First-principles data

Q: What does TASK give for tetragonal rutile tin(IV) oxide?
A: The harmonic average of the effective mass of holes over crystal directions is 1.545 mₑ.

Q: What does HISS give for TiNb2In (P42/mmc, No. 131) (remark: without LO-TO splitting)?
A: The highest phonon wavenumber at q = 0 (without LO–TO splitting) is 313 cm-1.

Q: What does SevenNet-l3i5 (machine-learned potential) give for Zr3Mo5 (Im-3m)?
A: The lowest zone-center optical phonon frequency (negative if imaginary) is 91.25 cm-1.

Task: estimate the PET-OMAD-S+D3(BJ) (machine-learned potential) result for BeZn3Te4 (I-42m).
Answer: bulk modulus B_0 57 GPa

Q: What does MACE-MPA-0 (machine-learned potential) give for CoPd2Cu4 (R3m, No. 160)?
A: The elastic stiffness c44 is 50.85 GPa, the polycrystalline Poisson's ratio ν (Hill average) is 0.328, the v_L (polycrystal) is 4.853 km s⁻¹, the isotropic aggregate V_S is 2.457 km s⁻¹ and the Debye temperature derived from elastic moduli is 348.1 K.

Task: estimate the DFT (PBEsol) result for Magnéli phase purple tungsten oxide (under biaxial strain of +1.5% in the (001) plane).
Answer: average DOS within approximately ±0.4 eV of the Fermi level 0.192 states/eV per atom, total energy per atom referenced to zero strain 8.798 meV atom⁻¹ and half-trace of the in-plane stress tensor (compression negative) 6.963 GPa

Q: What does rev-vdW-DF2 give for CrSeSO8 (Cm, No. 8)?
A: The formation energy per atom is -1.13 eV atom⁻¹.

Task: estimate the PBEsol+SOC result for double perovskite Cs2NaTbCl6.
Answer: largest single-site spin moment (m_max) 5.719 μ_B and max. abs. orbital moment on a single atom 1.338 μ_B

Q: What does HSE06 hybrid DFT give for Fe2Pt5Zn (I4/mmm, No. 139) (cell parameters taken from Fe2Ni5Zn)?
A: The average DOS within approximately ±0.2 eV of the Fermi level is 0.358 states/eV per atom, the spin polarisation near the Fermi level is 6.55 % and the largest single-site spin moment (m_max) is 3.044 μ_B.

Task: estimate the DFT (PBEsol) result for V8Pt (I4/mmm, No. 139).
Answer: bulk modulus B_0 216 GPa

Task: estimate the r2SCAN meta-GGA result for Cd2Hg2ZnSe5 (I-4m2, No. 119).
Answer: volume per atom 27.9 Å³ per atom

Task: estimate the r2SCAN meta-GGA result for CrMoP2 (P-3m1).
Answer: volume per atom 13.3 Å³ per atom

Task: estimate the DFT (PBEsol) result for ScInAl2O6 (Cm) (on the lattice of InGaAl2O6).
Answer: lowest zone-center optical phonon frequency (negative if imaginary) 65.73 cm-1, ε_∞ (isotropic average) 4.081 and directionally averaged long-wavelength refractive index 2.020

Q: What does M06 give for Ga2Al8P4Sb5As (C2) (+1% biaxial strain in the (001) plane)?
A: The calculated bandgap energy is 1.86 eV.

Task: estimate the PBEsol+SOC result for SrFeSn2Ge (I4mm, No. 107).
Answer: net magnetization 0.26 μB/atom

Q: What does rVV10 give for BaMn2Ge2 (I4/mmm, No. 139) (ferromagnetic (001) planes stacked antiferromagnetically) (remark: doubtful: it includes the strain energy of another functional's geometry)?
A: The ΔE vs. FM start is -12.62 meV per Mn atom.

Task: estimate the DFT (PBEsol) result for iron(II) diphosphate (P21/c, No. 14).
Answer: volume per atom 10.8 Å³ per atom
Experiment gives it a volume of 10.37 Å³/atom (296 K, diffraction).

Q: What does DFT (PBEsol) give for Fe3Ni (Cmmm, No. 65)?
A: The volume per atom is 10.9 Å³ per atom.

Task: estimate the DFT (PBEsol) result for CaGe2O5 (P-1, No. 2) (under biaxial strain of +2% in the (010) plane).
Answer: total energy per atom referenced to zero strain 7.358 meV atom⁻¹ and half-trace of the in-plane stress tensor (compression negative) 5.132 GPa

Q: What does r2SCAN meta-GGA give for AgH2OCl (Pmma, No. 51) (under biaxial strain of -2% in the (001) plane)?
A: The CBM effective mass is 0.38 mₑ.

Task: estimate the DFT-LDA result for C4H3BrN2 (P21/c, No. 14) (under 1 GPa pressure).
Answer: harmonic average of the effective mass of holes over crystal directions 1.503 mₑ

Task: estimate the HSE06 hybrid DFT result for In3AlO (Pm-3m, No. 221) (cell parameters taken from Sc3AlO).
Answer: calculated bandgap energy 0.00 eV

Task: estimate the r2SCAN meta-GGA result for orthorhombic indium(III) tungstate (under biaxial strain of -1.5% in the (001) plane).
Answer: volume per atom 18.3 Å³ per atom
In the lab, unstrained In2W3O12 (Pbcn) shows a volume of 18.38 Å³/atom (diffraction).

Q: What does OFR2 give for ZnBi2 (P-3m1) (remark: doubtful: the cells may differ in a second way, such as a distortion that only some of them made, so their differences needn't come from the stated change)?
A: The average DOS within approximately ±0.2 eV of the Fermi level is 0.482 states/eV per atom.

Task: estimate the DFT (PBEsol) result for Sr2MnReO6 (Fm-3m) (remark: doubtful).
Answer: crystallographic density D_x 7.207 g/cm³, nearest-neighbor distance averaged over all atoms 2.103 angstrom, lattice constant a 7.787 angstrom and average Sr-site bond length (12 nearest neighbors) 2.753 angstrom

Q: What does PET-OMAD-S (machine-learned potential) give for W2Pt2AlCu (P21/m) (-2% biaxial strain in the (001) plane)?
A: The volume per atom is 14.2 Å³ per atom.

Task: estimate the r2SCAN+D4 result for 15R-carborundum.
Answer: harmonic average of the effective mass of holes over crystal directions 0.594 mₑ
In the lab, SiC (4H, P63mc) shows a hole mass of 1 m_e (300 K).

Q: What does r2SCAN meta-GGA give for Mo3Co2Cu3 (R32) (remark: doubtful: a missing or small moment may come from starting with too little spin, or none)?
A: The volume per atom is 13.0 Å³ per atom.

Q: What does MACE-MPA-0 (machine-learned potential) give for Ru5Co2Ni (R-3m, No. 166) (remark: without LO-TO splitting)?
A: The highest phonon wavenumber at q = 0 (without LO–TO splitting) is 327 cm-1.

Q: What does HSE06 hybrid DFT give for Ir8Ni (I4/mmm, No. 139) (under uniaxial strain of -1.5% in the [100] direction)?
A: The calculated bandgap energy is 0.00 eV.

Q: What does HSE06 hybrid DFT give for Ga2Se2Te (I41md, No. 109)?
A: The calculated E_g (direct) is 2.687 eV and the harmonic average of the effective mass of holes over crystal directions is 0.492 mₑ.

Task: estimate the HSE06+D3(BJ) result for TaWSSe3 (P-3m1, No. 164).
Answer: calculated bandgap energy 0.00 eV